DFT results

DFT-PBEsol gives the Ba-Ir-Pb compound BaIrPb (No. 129) an average volume per atom of 28 A^3/atom.
PET-OMat-S (machine-learned potential) gives Al2SSeTe (P1) (P1 order with 62% unlike pairs) a bulk modulus of 25 GPa.
DFT (r2SCAN) predicts that Pb6 S1 Se1 Te4 (No. 8) (-2% isotropic strain within the (100) plane) has a strain energy of 8.226 meV per atom and a mean in-plane normal stress in the tension-positive convention of -2.147 GPa.
DFT (LDA) predicts that sodium mercury phosphide (Na4HgP2) (No. 166) (+0.75% axial strain in the [0001] direction) has an electron effective mass m* of 0.20 m0.
HSEsol+SOC gives C4H10NO5Re (Pca21) (at 0.5 GPa) a calculated bandgap of 5.2 eV.
Experimentally, MgTe (P63mc) at ambient pressure has a volume of 32.42 Å³/atom (diffraction). DFT (r2SCAN) gives MgTe (magnesium telluride) (No. 216) (3 GPa) an average volume per atom of 31 A^3/atom.
DFT (r2SCAN) gives B1 C3 Ga4 V8 (No. 160) an average volume per atom of 12 A^3/atom.
hybrid DFT (HSE06) predicts that francium silver copper sulfide (FrAgCu2S2) (No. 15) (C2/c-ordered) has a calculated bandgap of 2.9 eV.
hybrid DFT (HSE06) gives CrPd12 (Im-3) (remark: not the ground state; doubtful: it includes the strain energy of another functional's geometry) a formation energy per atom of 0.0 eV per atom.
optB88-vdW gives strontium zirconium lead oxide (Sr2ZrPbO6) (No. 12) a calculated bandgap of 2.3 eV.
AM05 gives Ba1 Hf1 O8 P2 (No. 164) (remark: doubtful) a directional harmonic mean hole mass ⟨1/m_h*⟩⁻¹ of 2.490 m0.
PET-OMat-S (machine-learned potential) predicts that the Ti-Mn-Cu compound Ti4MnCu (No. 123) (remark: without LO-TO splitting) has an ω_max(Γ) of 291 cm⁻¹.